Simulation summary

We ran r²SCAN on Ruddlesden-Popper Sr2ZrO4 (space group I4/mmm) (-4.5% biaxial strain in the (001) plane) and found that its volume is 14.6 Å³/atom.
When Mn6IrPt (space group P-6m2) is calculated with GGA-PBE, the volume is 11.9 Å³/atom.
We ran PBE+D3(BJ) on BeBrF (space group Ima2) and found that its volume is 21.5 Å³/atom.
When Y2Sc2GaN5 (space group R3m) is calculated with MACE-MPA-0 (machine-learned potential), the volume is 12.4 Å³/atom.
We ran GGA-PBE on MoP (space group P6_3/mmc) ([1-100] axis strained uniaxially by +3%) and found that its volume is 14.8 Å³/atom. In experiments on unstrained MoP (P-6m2), the volume is 14.35 Å³/atom (diffraction).
We ran LDA on TlScF4 (space group P4/mmm) and found that its volume is 16.5 Å³/atom.
We ran LDA on zinc-blende GaAs (space group F-43m) and found that its volume is 22.3 Å³/atom. Measurements on it find a volume of 22.59 Å³/atom (diffraction).
When Ga4As3Bi (space group Pmm2) is calculated with GGA-PBE, the volume is 26.1 Å³/atom.
We ran LDA on ordered In0.5Ga0.5Bi (space group P3m1) and found that its volume is 33.5 Å³/atom.
When ZrGe3O8 (space group C222) ((001) biaxial strain, ε = -0.5%) is calculated with PET-OMat-S (machine-learned potential), the volume is 11.7 Å³/atom.
When ZrTaTi2Si4 (space group Pmmm) is calculated with GGA-PBEsol, the volume is 15.3 Å³/atom.
We ran r²SCAN on Mg3Sb (space group Pm-3m) and found that its volume is 22.3 Å³/atom.